DFT results

crystal & space group & system & functional & remark & result & expt. \\
\hline
CeOs2Si2 & I4/mmm & (100) surface, 4.2 Å film & LDA & - & work function Φ 4.46 eV & - \\
YTiCu6 & Pmm2 & - & HSE06 & - & density of states within about 0.4 eV of the Fermi energy 0.440 states/eV per atom & - \\
ZnIn2GeO6 & R3 & neutral interstitial Cu atom, 40-atom cell & PBEsol & - & calculated E_gap (HOMO-LUMO) 0.000 eV & - \\
Heusler ScCu2Ga & - & W atom occupying a Sc lattice site, 1 in 8 & BLYP & doubtful: it includes the strain energy of another functional's geometry & substitutional energy 2.85 eV & - \\
Ba10Sr5O13Br2 & P1 & far pair & MS0 & doubtful: it includes the strain energy of another functional's geometry & energy of the pair relative to the two isolated defects 0.156 eV & - \\
ordered Cs0.6Li0.4Br & Cm & I atom occupying a Br lattice site (3-fold site), 1 in 15 & BEEF-vdW & doubtful: it includes the strain energy of another functional's geometry & substitutional energy 0.70 eV & - \\
ZrNb7Ni & Imm2 & - & r²SCAN & - & density of states within about 0.4 eV of the Fermi energy 1.020 states/eV per atom; energy of mixing ΔE_mix (reference states: Zr8Ni and Nb8Ni, both in space group I4/mmm) 33.12 meV per atom & - \\
zinc-blende MgSe & F-43m & Sb atom occupying a Se lattice site, 1 in 27 & r²SCAN & - & total spin moment ms of the cell 1 Bohr magnetons; maximum spin magnetic moment on a single atom 0.349 Bohr magnetons & - \\
alpha-Sn & - & W substitutional, 1 in 32 & r²SCAN & - & a-axis lattice constant 6.543 Å; ⟨d⟩ from the doped site to its 4 NNs 2.662 Å; relative change in volume per atom -1.112 % & - \\
Sr3SSe2 & Immm & neutral S vacancy, 30-atom cell & B3LYP & - & calculated largest eigenvalue gap in the neighborhood of the Fermi level 2.109 eV; calculated E_gap (HOMO-LUMO) 1.330 eV; total spin moment ms of the cell 0.000 Bohr magnetons; maximum spin magnetic moment on a single atom 0.000 Bohr magnetons & - \\
Zr3Sn & Pm-3m & - & r2SCAN+SOC & - & density of states within about 0.4 eV of the Fermi energy 1.118 states/eV per atom & - \\
LiVO2 & I4_1/amd & neutral Li vacancy, 32-atom cell, from the pure elements & r²SCAN & - & E_form 2.47 eV & - \\
Ca2Ir3O8 & R-3m & Ag substituting for Ca, 1 in 4 & PBEsol & - & substitutional energy 6.55 eV & - \\
Mg4Bi3 & I-43d & neutral Mg vacancy, 28-atom cell & HSE12 & - & density of states within about 0.4 eV of the Fermi energy 0.486 states/eV per atom & - \\
C & Fd-3m & - & r²SCAN & - & calculated largest eigenvalue gap in the neighborhood of the Fermi level 4.327 eV; calculated E_gap (HOMO-LUMO) 4.327 eV & band gap = 5.47 eV (diamond) \\
IrGe4 & C2/c & neutral native Ir interstitial, 30-atom cell & WC & doubtful: the cells may differ in a second way, such as a distortion that only some of them made, so their differences needn't come from the stated change & density of states within about 0.4 eV of the Fermi energy 0.256 states/eV per atom & - \\
ordered Ga0.375Al0.625As & Cm & neutral native Ga interstitial, 64-atom cell & r²SCAN & - & calculated largest eigenvalue gap in the neighborhood of the Fermi level 1.310 eV; calculated E_gap (HOMO-LUMO) 0.000 eV & - \\
Ta3Nb4N7 & Amm2 & - & rev-vdW-DF2 & - & density of states within about 0.4 eV of the Fermi energy 0.119 states/eV per atom & - \\
Ba2BiTaO6 & R-3 & Pb atom occupying a Bi lattice site, 1 in 4 & revTPSS & - & calculated largest eigenvalue gap in the neighborhood of the Fermi level 1.493 eV; calculated E_gap (HOMO-LUMO) 0.000 eV & Ba2BiTaO6 (R-3): band gap = 3.2 eV (film, 40 nm, optical absorption) \\
UCrC2 & Pnma & Si substituting for C (6-fold site), 1 in 16 & HSE06 & doubtful: it includes the strain energy of another functional's geometry & substitutional energy 2.44 eV & - \\
BSe & P-3m1 & - & r2SCAN+D3(BJ) & - & calculated minimum vertical band gap 3.301 eV & - \\
HgGeSe & Pmn21 & (110) surface, 9.9 Å film & HSE06 & - & calculated minimum vertical band gap 1.167 eV & - \\
Heusler YAg2In & - & (110)-oriented surface, 9.7 Å film & PET-OMat-S (machine-learned potential) & - & γ_surf 0.91 J m⁻² & - \\
SrSiV2O8 & P-3 & (10-10)-oriented surface, 9.2 Å film & PET-OMat-S (machine-learned potential) & - & γ_surf 0.55 J m⁻² & - \\